Computed values

Formula	Symmetry	System	Theory	Remark	Result	experiment
barium oxide BaO	P63/mmc, hexagonal	(10-10) surface plane, 11.7 Å slab	HSE06 hybrid DFT	-	calculated band gap 2.64 eV	bulk BaO (Fm-3m): band gap = 3.95 eV
LiCNS	Pnma, orthorhombic	(010) surface plane, 5.4 Å slab	HSE06 hybrid DFT	-	surface energy 0.08 J m⁻²	-
IrCo6Pt	P-6m2	neutral Co vacancy (site 1 of 2), 24-atom cell	r2SCAN meta-GGA	-	mean outward relaxation of the nearest neighbours around the defect -0.015 Å; maximum atomic displacement in the host lattice 0.127 Å	-
SrCa3Zr4O12	P-42m	-	r2SCAN meta-GGA	-	average electron effective mass 0.83 m_0	-
palladium silicide Pd2Si	P-62m, hexagonal	-	HSE06 hybrid DFT	doubtful	Hill shear modulus 61.61 GPa; Poisson's ratio from the Hill-averaged bulk and shear moduli 0.358; isotropic aggregate V_P 5.410 km/s; polycrystalline transverse sound velocity 2.541 km/s; Debye temperature from elastic wave velocities 353.5 K	Debye temperature = 337 K (calorimetric, low-temperature specific heat)
intermetallic AuIn2	Fm-3m, cubic	magnesium replacing gold, substituted fraction x = 1/8	MS-PBEl	doubtful: it includes the strain energy of another functional's geometry	substitution energy E_sub 1.33 eV	-
MnPS3	C2/m, monoclinic	tin replacing manganese, substituted fraction x = 1/6	rev-vdW-DF2	-	total spin magnetic moment of the cell 5 μB; largest atomic spin magnetic moment 4.188 μB	-
ruthenium cobalt silicide RuCo4Si5	P4/mmm, tetragonal	-	r2SCAN meta-GGA	-	density of states within about 0.2 eV of the Fermi energy 0.526 states/eV per atom; Hill shear modulus 73.55 GPa; Young's modulus (Voigt–Reuss–Hill average) 201.4 GPa; C11 330.9 GPa; C12 251.1 GPa; C13 173.3 GPa	-
Ra2LaOsO6	Fm-3m	neutral Cu interstitial, 30-atom cell, from the pure elements	r2SCAN+D3(BJ)	not the ground state; doubtful: it includes the strain energy of another functional's geometry	E_f 3.88 eV	-
intermetallic MoAl	Fd-3m, cubic	(110) surface plane, 8.7 Å slab	HSEsol	-	density of states within about 0.2 eV of the Fermi energy 0.460 states/eV per atom	-
BaLaTe2	R-3m	-	r2SCAN+rVV10	-	volume per atom 37.7 Å3/atom	-
Th2Tl2Au2Se5S	Amm2, orthorhombic	-	DFT (PBEsol)	-	volume per atom 26.2 Å3/atom	-
GeP	-	silicon replacing phosphorus in a sheet, substituted fraction x = 1/18	r2SCAN meta-GGA	-	lattice parameter along the a axis 3.651 Å; z_max − z_min of the atomic positions 4.552 Å; mean distance between the dopant and its 3 nearest neighbours 2.342 Å; relative variation of the area per atom 1.047 %	-
NiAs-type TiSe	-	sulfur replacing selenium, substituted fraction x = 1/18	DFT (PBEsol)	-	substitution energy E_sub -0.69 eV	-
ruthenium silver oxide RuAgO4	C2/c, monoclinic	manganese replacing ruthenium, substituted fraction x = 1/4	r2SCAN meta-GGA	doubtful	substitution energy E_sub -1.92 eV	-
intermetallic YNiGa2	Cmcm, orthorhombic	-	PET-OMat-S (machine-learned potential)	-	volume per atom 17.4 Å3/atom	volume = 17.18 Å³/atom (diffraction)
intermetallic Nb2W6Mo3	C2/m, monoclinic	(110) surface plane, 13.2 Å slab	HSE06 hybrid DFT	doubtful: it includes the strain energy of another functional's geometry	surface energy 3.55 J m⁻²	-
tantalum niobium silicide TaNb4Si3	C2/c, monoclinic	indium replacing silicon (next to 8 Nb and 2 Si), substituted fraction x = 1/12	r2SCAN meta-GGA	-	substitution energy E_sub 2.80 eV	-
intermetallic Mg9AlPd4Cu2	P1, triclinic	well-separated dopants	HISS	doubtful: it includes the strain energy of another functional's geometry	pair interaction energy (negative = attractive) 0.125 eV	-
platinum tin niobium sulfide PtSnNb2S8	Pm, monoclinic	freestanding sheet, 1 ML	optB88-vdW	-	density of states within about 0.2 eV of the Fermi energy 0.343 states/eV per atom	-
cesium potassium cadmium phosphide CsKCd2P2	P-3m1, trigonal	(11-20) surface plane, 4.4 Å slab	r2SCAN meta-GGA	-	calculated band gap 1.49 eV	-
K2NaScF6	-	(100) film, about 12 Å thick, with H for the outermost F	r2SCAN meta-GGA	-	ionisation energy 4.97 eV	-
Mg2Rh2Zn	P4/mbm	(101) surface, 13.2 Å film	r2SCAN meta-GGA	-	mean nearest-neighbour distance 2.520 Å; film thickness (nucleus to nucleus) 12.27 Å; closest atom–atom distance 2.415 Å	-
copper palladium oxide Cu4PdO8	F-43m, cubic	-	r2SCAN meta-GGA	-	formation energy per atom -0.34 eV atom⁻¹	-